First-principles data

crystal, space group, case, functional, remark, result, lab value
Y2C electride, -, -, BEEF-vdW, -, mean atomic volume 22.9 Å^3/atom, volume 22.71 Å³/atom (diffraction)
In2Al2PSb3, P3m1, -, rMS-RPBEl, -, mean atomic volume 30.4 Å^3/atom, -
Ca2Y4SO7, R3m, -, WC, doubtful: it includes the strain energy of another functional's geometry, heat of formation -3.24 eV atom⁻¹, -
HfRuAl2, F-43m, on the lattice of TiRuAl2, WC, -, calculated minimum vertical band gap 0.239 eV, -
eta-Mn3N2, I4/mmm, +1.5% biaxial strain in the (001) plane, TM, -, calculated band-gap energy 0.00 eV, -
In4PAs2Sb, P-42m, -, SCAN, doubtful: it includes the strain energy of another functional's geometry, heat of formation -0.27 eV atom⁻¹, -
LuGaF6, R-3, -, HSE06, -, frequency of the lowest Γ-point optical mode (negative values denote imaginary frequencies) 39.83 cm^-1, -
Zn4TeSe3, Cm, -, MACE-MPA-0 (machine-learned potential), doubtful: this method may have relaxed the cell to another structure than the given one, mean atomic volume 28.8 Å^3/atom, -
YGaN2, P2/m, -, PET-MAD-S 1.6 (machine-learned potential), -, incompressibility 175 GPa, -
MgAl2ZrO6, P-3m1, -, r2SCAN, -, mean atomic volume 10.6 Å^3/atom, -
La2SbSe, C2/m, -, r2SCAN+D3(BJ), -, mean atomic volume 31.5 Å^3/atom, -
MgTaZn, P4/nmm, -, HISS+SOC, -, calculated band-gap energy 0.00 eV, -